DFT results

zinc gallium selenide (ZnGa2Se4) in P-42m was studied in DFT (LDA), where its formation enthalpy equals -0.6 eV/atom.
Within rVV10, Hf2Se3Te in P3m1 (-2.25% uniaxial strain along [1-100]) is found to have a V/N of 27 A^3/atom.
GeSi2C3 in P3m1 was studied in DFT (r2SCAN), where its static relative permittivity equals 10.
Sc4SiSe3 in I4/mmm was studied in DFT (r2SCAN), where its length of lattice vector a equals 5.449 Å, its cell length c equals 11.01 Å, its density equals 4.518 g cm⁻³, its mean distance to the closest neighbouring atom equals 2.683 Å, its minimum distance from Si to its nearest neighbors equals 2.612 Å and its maximum distance from Si to its first-shell neighbors equals 2.724 Å.
ilmenite nickel titanium oxide (+1.5% uniaxial strain along [1-100]) was studied in r²SCAN0 (remark: not the ground state), where its calculated VBM–CBM gap equals 5.5 eV.
In the lab, ZnTiO3 (R-3) shows a band gap of 3.1 eV. ZnTiO3 in Cmc21 was studied in DD-RSH-CAM, where its calculated VBM–CBM gap equals 5.3 eV.
Within evGW0@r²SCAN, Ca2In3GaTe8 in Pm (+2.4% biaxial strain in the (010) plane) is found to have a calculated VBM–CBM gap of 1.8 eV.
Within DSH, CsKHgTe in F-43m is found to have a calculated VBM–CBM gap of 2.9 eV.
LaPt3Al2 in P6/mmm was studied in PET-OMat-S (machine-learned potential), where its V/N equals 18 A^3/atom.
Experimentally, MnFeNiGa (F-43m) at ambient pressure has a saturation moment per atom of 0.8625 μB (5 K, SQUID magnetometry). MnFeNiGa in F-43m (at 10 GPa) was studied in hybrid DFT (HSE06) (remark: doubtful: the run may have ended in a false, metastable or unconverged electronic or spin state), where its magnetization M equals 1.7 Bohr magnetons per atom.
Ba2NiN2 in Fmmm was studied in hybrid DFT (HSE06), where its maximum site-projected spin moment equals 1.274 μB.
Within HLE16, CaCu2SiSe4 in I-42m is found to have a direction-averaged optical dielectric constant of 5.472 and a n_∞ (orientational average) of 2.339.
Within DFT (r2SCAN), In2HfN3 in P-3m1 is found to have a density of 9.890 g cm⁻³, a mean distance to the closest neighbouring atom of 2.296 Å, a length of lattice vector a of 3.254 Å, a cell length c of 8.244 Å and an average In-site bond length (6 nearest neighbors) of 2.355 Å.
Rb2Cs2ThO4 in C2/m was studied in DFT (LDA), where its calculated minimum direct band gap equals 1.784 eV.
Within DFT (PBEsol), germanium (Ge) in P4_32_12 (+1.5% biaxial strain in the (001) plane) is found to have a calculated minimum direct band gap of 0.233 eV.
BaAs2P in C2/m was studied in HISS, where its V/N equals 27 A^3/atom.
As measured, unstrained NiMoO4 (P2/c) has a band gap of 1.7 eV (polycrystal, 295 K, optical reflectance edge). wolframite-type nickel molybdate (-3% biaxial strain in the (001) plane, other dimensions held) was studied in r²SCAN+rVV10 (remark: not the ground state), where its calculated VBM–CBM gap equals 0.9 eV.
aluminum antimonate (AlSbO4) in I-4 was studied in DFT (PBEsol) (remark: without LO-TO splitting), where its highest optical phonon frequency at Γ equals 888 1/cm.
Rb2K2Sr3CaBi4 in Fmm2 was studied in MACE-MPA-0+D3(BJ) (machine-learned potential) (remark: without LO-TO splitting), where its highest optical phonon frequency at Γ equals 158 1/cm.
Within hybrid DFT (HSE06), V2Zn2C in R-3m is found to have a formation enthalpy of -0.3 eV/atom.
ordered PbSe0.5Te0.5 in R-3m was studied in optB88-vdW, where its V/N equals 34 A^3/atom.
Within DFT (PBEsol), Hg2GaAl in C2/m (on the lattice of Zn2GaAl) (remark: without LO-TO splitting) is found to have a highest optical phonon frequency at Γ of 299 1/cm.
Li2CdSnTe4 in I-4 was studied in DFT (PBEsol), where its V/N equals 32 A^3/atom.
Within DFT (r2SCAN), Zr4SnC2As in P-6m2 is found to have a formation enthalpy of -1.1 eV/atom.